First-principles data

B3 titanium carbide (110) surface, 6.7 Å thick film by DFT (r2SCAN) => valence band maximum below the vacuum level 3.85 eV
ordered In0.6Ga0.4P0.6As0.4 (11-20) surface (R3m), 6.1 Å thick film by DFT (LDA) => valence band maximum below the vacuum level 5.27 eV
GeSb2Se4 (R3m), two-dimensional (2D) nanosheet, 1L by DFT-PBE (remark: doubtful) => valence band maximum below the vacuum level 5.78 eV
ScGaAlN3 (Imm2), (010) surface, 4.3 Å film by DFT-PBEsol => valence band maximum below the vacuum level 4.47 eV
ordered GeS0.4Te0.6 (010) surface (Cm), 8.0 Å thick film by DFT-PBE => valence band maximum below the vacuum level 4.72 eV
ordered CuIn0.5Al0.5O2 (010) surface (C2/m), 4.6 Å thick film by DFT-PBE => valence band maximum below the vacuum level 4.75 eV
GeSi2N4 (P21/m), (010) surface, 5.9 Å film by DFT-PBE => valence band maximum below the vacuum level 6.17 eV
BiSb3Se3Te3 (Cm), two-dimensional (2D) nanosheet, 1L by PBE+D3(BJ) (remark: doubtful) => valence band maximum below the vacuum level 5.47 eV
orthorhombic strontium zirconate (001) surface (Pnma), 8.6 Å thick film by DFT-PBEsol => valence band maximum below the vacuum level 5.83 eV
CdHg2Te3 (P3m1), (11-20) surface, 6.9 Å film by DFT-PBEsol => valence band maximum below the vacuum level 5.00 eV
Zn2PCl, two-dimensional (2D) nanosheet by DFT-PBEsol (remark: doubtful) => valence band maximum below the vacuum level 4.08 eV
ordered Hf0.5Zr0.5O2 (110) surface (I41/a), 7.1 Å thick film by DFT-PBEsol => valence band maximum below the vacuum level 5.84 eV
Al5P2As3 (I-4m2), (100) surface, 7.9 Å film by hybrid DFT (HSE06) => valence band maximum below the vacuum level 5.96 eV
HfSSe (C2/m), two-dimensional (2D) nanosheet, 1L by DFT (LDA) => valence band maximum below the vacuum level 5.91 eV
Mg2PCl (11-20) surface (P3m1), 7.9 Å thick film by HSE06@PBE => valence band maximum below the vacuum level 5.49 eV
LaSO (Cmce), (110) surface, 8.0 Å film by DFT (r2SCAN) => valence band maximum below the vacuum level 3.94 eV
scheelite-type yttrium orthovanadate (001) surface, 11.1 Å thick film by DFT (r2SCAN) => valence band maximum below the vacuum level 7.59 eV
zinc-blende boron nitride (110) surface, 6.4 Å thick film by PBE0@PBE => valence band maximum below the vacuum level 7.88 eV
ordered Ge0.5Si0.5O2 (100) surface (Pmn21), 5.6 Å thick film by DFT-PBEsol => valence band maximum below the vacuum level 8.06 eV
gallium telluride, two-dimensional (2D) nanosheet by vdW-DF-cx => valence band maximum below the vacuum level 5.30 eV
rhombohedral BiI3 (R-3), sheet, 1 layer by HSE06@PBE => valence band maximum below the vacuum level 6.98 eV [measured: BiI3 (R-3): ionisation energy = 6.3 eV (film, ultraviolet photoelectron spectroscopy)]
ordered Cd0.5Hg0.5S0.5Te0.5 (11-20) surface (R3m), 8.7 Å thick film by DFT (r2SCAN) => valence band maximum below the vacuum level 5.59 eV
ordered MgS0.5Te0.5 (11-20) surface (P3m1), 6.4 Å thick film by DFT-PBEsol => valence band maximum below the vacuum level 5.72 eV
ordered Hg0.5Zn0.5S (11-20) surface (P3m1), 3.9 Å thick film by DFT-PBE => valence band maximum below the vacuum level 6.04 eV